RuB [I41md] / PET-OMat-S (machine-learned potential) / volume: 10.2 Å³ per atom
1T-VSe₂, +1.6% (0001) biaxial strain / DFT-LDA / volume: 18.8 Å³ per atom
AuAgSn [P4/nmm] / HSEsol / volume: 19.7 Å³ per atom
ordered BaGa₀.₅Al₀.₅ [R3m] / rVV10 / volume: 39.5 Å³ per atom
ScGaWO6 [P-31c] / PET-OMat-S (machine-learned potential) / volume: 11.3 Å³ per atom
CaRhAl₄Si₂ [P4/mmm] / PET-OMAD-S (machine-learned potential) / volume: 17.6 Å³ per atom
In₃GaSeS₃ [Pm], -1% (001) biaxial strain / HISS+SOC / volume: 24.9 Å³ per atom
K2CoO2F [P-3m1] / PET-OMat-S (machine-learned potential) / volume: 13.4 Å³ per atom
TaIn [P2₁3] / DFT (PBEsol) / volume: 19.6 Å³ per atom
VW₂Mo₅ [I4/mmm] / HSE06 hybrid DFT / volume: 15.2 Å³ per atom
IrCu [P4/nmm] / LAK / volume: 13.5 Å³ per atom
KPS [P21/m] / DFT (PBEsol) / volume: 26.6 Å³ per atom
ordered AlP₀.₅Sb₀.₅ [Cm] / SCAN+rVV10 / volume: 24.4 Å³ per atom
Ca2OsO6 [P-3] / HSE06 hybrid DFT / volume: 11.9 Å³ per atom
Cu₂Ga₂Se₃S [C2], under 2 GPa / r2SCAN meta-GGA / volume: 20.4 Å³ per atom
ordered Si₀.₅Ge₀.₁Sn₀.₄ [I-4m2], under 4 GPa / DFT-LDA / volume: 23.5 Å³ per atom
antifluorite K2O [Fm-3m] / DFT (PBEsol) / volume: 21.3 Å³ per atom; vs observed: volume 22.22 Å³/atom (diffraction)
KSr2Ca3 [P4/mmm] / r2SCAN meta-GGA / volume: 51.7 Å³ per atom
ZnMg₃SeTeS₂ [Pmm2] / r2SCAN meta-GGA / volume: 25.1 Å³ per atom
Sr₅MgO₆ [C2/m], +1% (100) biaxial strain / DFT (PBEsol) / volume: 15.8 Å³ per atom
Na₂ScO₆Br [R-3] / MACE-MPA-0 (machine-learned potential) / volume: 11.6 Å³ per atom
AlBNP [P3m1], -0.75% (0001) biaxial strain / PET-OMAD-S (machine-learned potential) / volume: 11.3 Å³ per atom
YRu₂SiP [I4mm] / r2SCAN meta-GGA / volume: 16.0 Å³ per atom
α-CO, under 0.5 GPa / r2SCAN+D3(BJ) (remark: doubtful: two programs disagree under rVV10) / volume: 18.8 Å³ per atom
ordered Ga₀.₂₅Al₀.₇₅N [P3m1], +0.75% axial strain in the [0001] direction / CHGNet 0.3.0 (machine-learned potential) / volume: 10.9 Å³ per atom
Sr4TeSe3 [R-3m] / r2SCAN+D3(BJ) / volume: 31.9 Å³ per atom
Mg₂BiAsP₂ [P1] / DFT (PBEsol) / volume: 23.6 Å³ per atom
YCu₂Sn [Fm-3m] / PET-MAD-S 1.6 (machine-learned potential) / volume: 18.0 Å³ per atom
NbPtS3Se [P3m1] / r2SCAN+rVV10 / volume: 20.0 Å³ per atom
In3GaSb4 [I-42m] / WC / volume: 33.6 Å³ per atom
LiRu [P-6m2] / AM05 / volume: 13.1 Å³ per atom
Ag / r2SCAN meta-GGA / volume: 17.3 Å³ per atom; vs observed: volume 17.05 Å³/atom (293 K, diffraction)